formula; space group; system; method; remark; energy of formation [eV/atom]; experiment
Bi2Al6Ti15As; Fmmm, No. 69; -; rev-vdW-DF2; doubtful: it includes the strain energy of another functional's geometry; -0.3; -
Ni4Pt2Fe3Mn3; P2/m, No. 10; -; SevenNet-l3i5 (machine-learned potential); doubtful: it relaxed to a cell whose proportions differ from the given one's by over 8%; -0.1; -
Ag6Si; R-3m; -; r²SCAN; -; 0.1; -
NbVN2; Fdd2; -; WC; doubtful: it includes the strain energy of another functional's geometry; -1.3; -
Al3Cu3Co; R3m, No. 160; -; PET-OMat-S (machine-learned potential); -; -0.1; -
Cu2MgO3; Cmmm, No. 65; -; HSE; doubtful: it includes the strain energy of another functional's geometry; -1.0; -
ZnSe; P6_3/mmc, No. 194; -; GGA-PBEsol; -; -0.4; ZnSe (F-43m): formation enthalpy = -170 kJ/mol, or -0.881 eV per atom (give or take 0.022, at room temperature, by oxide-melt solution calorimetry)
Mg2AgAlTe4; I-42m; -; vdW-DF-cx; doubtful: it includes the strain energy of another functional's geometry; -0.5; -
Pd2Ba3P4; C2/m, No. 12; -; PET-OMat-S (machine-learned potential); -; -0.9; -
Al5Ni3IrRu; P-1, No. 2; ordered, space group P-1, 33% unlike pairs; BEEF-vdW; doubtful: it includes the strain energy of another functional's geometry; -0.5; -
Al2Ga3InMn6; Cm, No. 8; -; GGA-PBEsol; -; -0.1; -
GeScSbTe4; Cm, No. 8; -; rev-vdW-DF2; -; -0.5; -
Co7Zr4Ge6; Im-3m, No. 229; -; GGA-PBEsol; -; -0.7; -
cubic Pb2ScNbO6; Fm-3m; -; GGA-PBEsol; -; -2.4; -
Ir2FeMo; Pmmm, No. 47; -; TM; not the ground state; -0.2; -
SnBa3S4; P4/mmm, No. 123; -; LDA; doubtful: it includes the strain energy of another functional's geometry; -1.8; -
SnIn7Pt4Rh2; Pm, No. 6; -; GGA-PBEsol; -; -0.3; -
WReS2Te2; P-3m1; -; PET-MAD-S 1.6 (machine-learned potential); doubtful: it includes the strain energy of another functional's geometry; -0.3; -
Al6Ba5; P-6m2, No. 187; -; HSE; -; -0.3; -
Ga4N2AsSb; P3m1; -; LDA; -; -0.2; -
Nb2FeSe6; C2/m, No. 12; -; r2SCAN+rVV10; -; -0.7; -
Cu2GeTe3; Fdd2, No. 43; -; PET-OMAD-S (machine-learned potential); -; 0.0; Cu2GeTe3 (phase not stated): formation enthalpy = -92 kJ/mol, or -0.159 eV/atom (298 K, EMF)
Sn2TiLiO6; I4/m, No. 87; -; LDA; doubtful: it includes the strain energy of another functional's geometry; -2.1; -
MoHf2SiC4; P3m1, No. 156; ordered, space group P3m1, 30% unlike pairs; PET-MAD-S 1.6 (machine-learned potential); -; -0.1; -